Calculated properties

r2SCAN meta-GGA predicts that KCdP3O9 (space group P-6c2) has a K 3p orbital occupancy per atom of 6.0, a normalized first moment of the occupied K 3p projected density of states about the VBM of -10.64 eV, a Cd 4d orbital occupancy per atom of 10, a normalized first moment of the occupied Cd 4d projected density of states about the VBM of -5.38 eV, a P 3p orbital occupancy per atom of 1.1 and a normalized first moment of the occupied P 3p projected density of states about the VBM of -5.72 eV.
r2SCAN meta-GGA predicts that orthorhombic NiPt₃ (space group Cmmm, No. 65) has a CIE L* of 89, a CIE 1976 a* coordinate of 0.00, a b* value of 4 and a C* (CIELAB color) of 4.
r2SCAN+U+rVV10 gives FeAuBr4 (space group P-42c) a Fe 3d orbital occupancy per atom of 6.0, a normalized first moment of the occupied Fe 3d projected density of states about the VBM of -6.09 eV, an Au 5d orbital occupancy per atom of 9.8, a normalized first moment of the occupied Au 5d projected density of states about the VBM of -2.05 eV, a Br 4p orbital occupancy per atom of 5.4 and a normalized first moment of the occupied Br 4p projected density of states about the VBM of -2.64 eV.
In the lab, CrNbO4 (alloy, P42/mnm) shows a band gap of 2.39 eV (UV-vis diffuse reflectance). HSE06 hybrid DFT gives CrNbO4 (space group Pbcn) a calculated smallest direct band-gap energy E_g,dir of 3.64 eV.
r2SCAN meta-GGA predicts that tetragonal Sc₂MgRu (space group P4/mmm, No. 123) has a Sc 3d orbital occupancy per atom of 1.9, an occupied Sc 3d band center relative to the Fermi level of -1.80 eV, a Ru 4d orbital occupancy per atom of 7.5 and an occupied Ru 4d band center relative to the Fermi level of -2.26 eV.
r2SCAN+rVV10 gives triclinic Sm(NO₃)₃·6H₂O (space group P1̄, No. 2) an average electron effective mass of 22.00 mₑ.
r2SCAN+rVV10 predicts that rhombohedral LaYAsS (space group R3m, No. 160) has a plasma frequency of 4.48 eV, an rms electron group velocity at E_F of 7.62 ×10⁵ m/s, a product of resistivity and mean free path of 19.2 ×10⁻¹⁶ Ω m², a plasma frequency along the direction where it is lowest of 4.25 eV, a largest principal value of ω_p of 4.91 eV and a best-axis ρλ of 16.3 ×10⁻¹⁶ Ω m².
r2SCAN+rVV10 predicts that orthorhombic La₄PdTe₃ (space group Cmmm, No. 65) has an interband contribution to ε_2 at 3 eV of 5.8 and an interband contribution to ε_2 at 5 eV of 8.9.
r2SCAN meta-GGA gives orthorhombic rhodium diselenide (space group Pnnm, No. 58) a DOS at E_F of 0.79 per eV per atom.
r2SCAN meta-GGA gives La2YbSnO6 (space group R-3) an electron effective mass in the ab plane of 0.59 mₑ and an electron effective mass along c of 0.40 mₑ.
r2SCAN meta-GGA predicts that monoclinic IrP₃O₉ (space group Cc, No. 9) has an effective electron mass along a* of 3.8 mₑ, an electron m* (∥ b) of 5.3 mₑ and an electron effective mass along c of 11 mₑ.
r2SCAN meta-GGA gives trigonal ScInIrO₆ (space group P3̄1c, No. 163) a θ_CW of -295 K.
r2SCAN meta-GGA gives trigonal Zr₄Al₂CN (space group P3̄m1, No. 164) an E_form of -0.97 eV per atom.
r2SCAN meta-GGA predicts that tetragonal TiGa₃ (space group I4/mmm, No. 139) has a ratio of bulk to shear moduli (K/G) of 1.43, a longitudinal wave speed c_L of 5.58 km s⁻¹, a shear sound velocity of 3.36 km s⁻¹, an average sound velocity of 3.72 km s⁻¹, a Debye temperature (Θ_D) of 445 K and a κ_min of 1.1 W/mK.
r2SCAN meta-GGA predicts that hexagonal ScCr₆Si₆ (space group P6/mmm, No. 191) has a bare Drude plasma energy of 4.15 eV, a minimum unscreened plasma energy over polarizations of 3.64 eV, a lowest bulk plasmon energy of 20.17 eV, a solar absorptivity of the opaque material of 45 %, a luminous transmittance of a 10 nm thick film of 25 % and a hyperbolic spectral bandwidth Δ(ħω) of 0.00 eV.
r2SCAN meta-GGA predicts that Li8PbSn2 (space group R-3m) has a Li–Li nearest-neighbor distance of 2.80 Å, a minimum lithium–lead bond distance d_min of 2.81 Å and a Sn–Sn nearest-neighbor distance of 2.87 Å.
r2SCAN+rVV10 gives C9H9BrN2O4 (space group P-1) an energy separation ΔE to the next valence band of 0.03 eV.
r2SCAN+U predicts that hexagonal Ce₃TaO₆Br₃ (space group P6₃/m, No. 176) has a local magnetic moment on Ce of 0.65 μB.
r2SCAN meta-GGA predicts that orthorhombic Ce₂GaNbN₅ (space group Cmc2₁, No. 36) has a Ce 5d orbital occupancy per atom of 1.5, an occupied Ce 5d band center relative to the Fermi level of -3.75 eV, a Ce 4f orbital occupancy per atom of 1.0, an occupied Ce 4f band center relative to the Fermi level of -1.74 eV, a Ga 4s orbital occupancy per atom of 0.7 and an occupied Ga 4s band center relative to the Fermi level of -8.52 eV.
r2SCAN+rVV10 shifted to the HSE06 gap predicts that triclinic C₈H₁₀Br₂N₆O₂Zn (space group P1̄, No. 2) has a direct optical absorption onset E_onset at 1 μm⁻¹ of 4.52 eV, a calculated absorption onset relative to the band gap of 0.03 eV, a direct optical absorption onset E_onset at 10 μm⁻¹ of 4.53 eV, an optical absorption coefficient for vertical transitions at a wavelength of 589 nm of 0.00 per μm and a photovoltaic efficiency limit of a 0.5 μm film from direct optical transitions of 0.0 %.
r2SCAN meta-GGA gives SrIr4P3 (space group P4/mmm) a maximum ρλ over the transport axes of 26.9 ×10⁻¹⁶ Ω m².
r2SCAN meta-GGA gives RhIrCu (space group P63mc) an average Bader volume of Rh of 13.9 Å^3, an average Bader volume of Ir of 15.1 Å^3 and an average Bader volume of Cu of 11.0 Å^3.
r2SCAN+rVV10 predicts that monoclinic Sr₃Sc₂ZrAs₆ (space group C2/m, No. 12) has a minimum zirconium–arsenic bond distance d_min of 2.75 Å, a minimum scandium–arsenic bond distance d_min of 2.77 Å and a minimum strontium–arsenic bond distance d_min of 3.09 Å.
r2SCAN meta-GGA predicts that monoclinic CuGaGe₁₃Si₁₇ (space group Pm, No. 6) has a Cu 3d orbital occupancy per atom of 9.7, an occupied Cu 3d band center relative to the Fermi level of -3.48 eV, a Ga 4s orbital occupancy per atom of 1.2, an occupied Ga 4s band center relative to the Fermi level of -6.51 eV, a Ga 4p orbital occupancy per atom of 1.9 and an occupied Ga 4p band center relative to the Fermi level of -3.47 eV.
r2SCAN meta-GGA predicts that V3Co5 (space group Cmmm) has an E_form of -0.05 eV per atom.
r2SCAN meta-GGA predicts that orthorhombic Cu₁₁P₃ (space group Amm2, No. 38) has a mean Bader charge on copper atoms of 0.17 e and a mean Bader charge on phosphorus atoms of -0.64 e.
r2SCAN meta-GGA predicts that orthorhombic Rb₄PoO (space group Cmcm, No. 63) has a r²SCAN bandgap excluding SOC of 1.16 eV.
r2SCAN+rVV10 predicts that Cs2HgGeS4 (space group C2) has a volume per atom of 30.3 Å3/atom.
r2SCAN meta-GGA predicts that LaRh3Pd2 (space group P6/mmm) has a reflectivity for light of wavelength 450 nm of 60 %, a reflectivity for light of wavelength 550 nm of 64 %, a reflectivity for light of wavelength 633 nm of 66 % and a reflectivity for light of wavelength 650 nm of 66 %.
r2SCAN meta-GGA predicts that Sc3TaFe8 (space group P3m1) has an E_form of -0.14 eV per atom.
r2SCAN meta-GGA predicts that hexagonal Mg₂Co₃Ge (space group P6₃/mmc, No. 194) has a density of 5.99 g/cc.
r2SCAN+U gives Ag2PuCl6 (space group P42/mnm) an average Bader volume of Ag of 19.2 Å^3, an average Bader volume of Pu of 18.4 Å^3 and an average Bader volume of Cl of 30.8 Å^3.